Calculated properties

[DFT (PBE)] ScIn2AlO6 in #146 (remark: without LO-TO splitting): highest phonon wavenumber at q = 0 (without LO–TO splitting) = 612 cm-1
[DFT (PBEsol)] InN, under biaxial strain of -2.25% in the (0001) plane (remark: without LO-TO splitting): highest phonon wavenumber at q = 0 (without LO–TO splitting) = 587 cm-1; vs experiment: InN (F-43m): highest zone-centre phonon 457 cm⁻¹ (film, Raman scattering)
[PET-OMAD-S (machine-learned potential)] stage-1 LiC6, under biaxial strain of +3% in the (0001) plane (remark: without LO-TO splitting): highest phonon wavenumber at q = 0 (without LO–TO splitting) = 1234 cm-1; vs experiment: unstrained LiC6 (P6/mmm): highest zone-centre phonon 1595 cm⁻¹ (Raman)
[DFT (PBEsol)] CdZnS2 in #160, under biaxial strain of -1.5% in the (10-10) plane, other dimensions fixed (remark: without LO-TO splitting): highest phonon wavenumber at q = 0 (without LO–TO splitting) = 340 cm-1
[PET-MAD-S 1.6 (machine-learned potential)] Ta3W4 in R3 (remark: without LO-TO splitting): highest phonon wavenumber at q = 0 (without LO–TO splitting) = 165 cm-1
[PET-OMat-S (machine-learned potential)] Pb4SSe2Te in #6 (remark: doubtful: it relaxed to a cell whose proportions differ from the given one's by over 8%; without LO-TO splitting): highest phonon wavenumber at q = 0 (without LO–TO splitting) = 181 cm-1
[DFT (PBEsol)] Li2SrSnS4 in #121, +2.4% axial strain in the [100] direction (remark: without LO-TO splitting): highest phonon wavenumber at q = 0 (without LO–TO splitting) = 377 cm-1
[PET-OMat-S (machine-learned potential)] Hg4As in #166 (remark: doubtful: it relaxed to a cell whose proportions differ from the given one's by over 8%; without LO-TO splitting): highest phonon wavenumber at q = 0 (without LO–TO splitting) = 77 cm-1
[r2SCAN meta-GGA] perovskite BaZrS3 in #62 (remark: without LO-TO splitting): highest phonon wavenumber at q = 0 (without LO–TO splitting) = 369 cm-1
[MACE-MPA-0 (machine-learned potential)] ScNbGa2 in #47 (remark: without LO-TO splitting): highest phonon wavenumber at q = 0 (without LO–TO splitting) = 214 cm-1
[DFT-LDA] B2NP in R3m (remark: without LO-TO splitting): highest phonon wavenumber at q = 0 (without LO–TO splitting) = 1010 cm-1
[SevenNet-l3i5 (machine-learned potential)] Ni3Cu3Sn2 in #166 (remark: without LO-TO splitting): highest phonon wavenumber at q = 0 (without LO–TO splitting) = 226 cm-1
[PET-OMat-S (machine-learned potential)] Sr2TiSnO6 in #225, lattice fixed to that of Sr2ZrSnO6 (remark: without LO-TO splitting): highest phonon wavenumber at q = 0 (without LO–TO splitting) = 693 cm-1
[PET-OMAD-S (machine-learned potential)] delafossite CuInO2 in R-3m, +2.25% biaxial strain in the (11-20) plane (remark: without LO-TO splitting): highest phonon wavenumber at q = 0 (without LO–TO splitting) = 611 cm-1; vs experiment: unstrained CuInO2 (3-layer polytype, R-3m): highest zone-centre phonon 678 cm⁻¹ (powder, Raman)
[PET-MAD-S 1.6 (machine-learned potential)] Ta8CN7 in #6 (remark: without LO-TO splitting): highest phonon wavenumber at q = 0 (without LO–TO splitting) = 722 cm-1
[PET-OMat-S (machine-learned potential)] Pb2TiMnO6 in P4/mmm (remark: without LO-TO splitting): highest phonon wavenumber at q = 0 (without LO–TO splitting) = 623 cm-1
[DFT (PBEsol)] B20 CoSi in #198 (remark: without LO-TO splitting): highest phonon wavenumber at q = 0 (without LO–TO splitting) = 451 cm-1; vs experiment: highest zone-centre phonon 420 cm⁻¹ (single crystal, infrared reflectivity)
[rigid-ion Morse (force field)] ScZnAlO4 in #160, under biaxial strain of +2% in the (0001) plane, other dimensions fixed (remark: without LO-TO splitting): highest phonon wavenumber at q = 0 (without LO–TO splitting) = 767 cm-1
[PET-MAD-S 1.6 (machine-learned potential)] YPd3Ge in #99 (remark: without LO-TO splitting): highest phonon wavenumber at q = 0 (without LO–TO splitting) = 285 cm-1
[DFT (PBE)] AlBN2 in #156, under biaxial strain of -3.6% in the (0001) plane, other dimensions fixed (remark: without LO-TO splitting): highest phonon wavenumber at q = 0 (without LO–TO splitting) = 1041 cm-1
[PET-OMat-S (machine-learned potential)] Ta3Ge2Si4 in #5 (remark: without LO-TO splitting): highest phonon wavenumber at q = 0 (without LO–TO splitting) = 381 cm-1
[DFT (PBEsol)] Cs2PdAgF6 in #225 (remark: without LO-TO splitting): highest phonon wavenumber at q = 0 (without LO–TO splitting) = 421 cm-1
[SevenNet-0 (machine-learned potential)] GaAs, +1.6% strain along [110], no Poisson relaxation (remark: without LO-TO splitting): highest phonon wavenumber at q = 0 (without LO–TO splitting) = 214 cm-1; vs experiment: unstrained GaAs (F-43m): highest zone-centre phonon 267.5 cm⁻¹ (zone-centre TO phonon)
[PBE+D3(BJ)] GaS in #166, under biaxial strain of -1.2% in the (0001) plane (remark: without LO-TO splitting): highest phonon wavenumber at q = 0 (without LO–TO splitting) = 376 cm-1; vs experiment: GaS (3R rhombohedral R-3m): highest zone-centre phonon 362 cm⁻¹ (film, Raman)
[PBEsol+D3] trigonal Te in P3121, +0.5% biaxial strain in the (10-10) plane (remark: without LO-TO splitting): highest phonon wavenumber at q = 0 (without LO–TO splitting) = 122 cm-1; vs experiment: unstrained Te (trigonal, P3121): highest zone-centre phonon 140 cm⁻¹ (300 K, Raman scattering)
[SevenNet-0+D3(BJ) (machine-learned potential)] Bi5AsSe4Te5 in P3m1 (remark: without LO-TO splitting): highest phonon wavenumber at q = 0 (without LO–TO splitting) = 173 cm-1
[DFT (PBEsol)] PtPdGa2 in P4/mmm (remark: without LO-TO splitting): highest phonon wavenumber at q = 0 (without LO–TO splitting) = 202 cm-1
[PET-OMat-S (machine-learned potential)] Pb3CdSeTe3 in Pmmm, -3.6% uniaxial strain along [010], other dimensions held (remark: without LO-TO splitting): highest phonon wavenumber at q = 0 (without LO–TO splitting) = 119 cm-1
[SevenNet-l3i5 (machine-learned potential)] PtCd2Zn in #123 (remark: without LO-TO splitting): highest phonon wavenumber at q = 0 (without LO–TO splitting) = 190 cm-1
[PET-OMAD-S (machine-learned potential)] MoTe2, atomically thin sheet (remark: without LO-TO splitting): highest phonon wavenumber at q = 0 (without LO–TO splitting) = 293 cm-1
[PET-MAD-S 1.6 (machine-learned potential)] TiTaSi2 in #25 (remark: without LO-TO splitting): highest phonon wavenumber at q = 0 (without LO–TO splitting) = 436 cm-1
[PET-MAD-S 1.6 (machine-learned potential)] cubic NbN (remark: without LO-TO splitting): highest phonon wavenumber at q = 0 (without LO–TO splitting) = 374 cm-1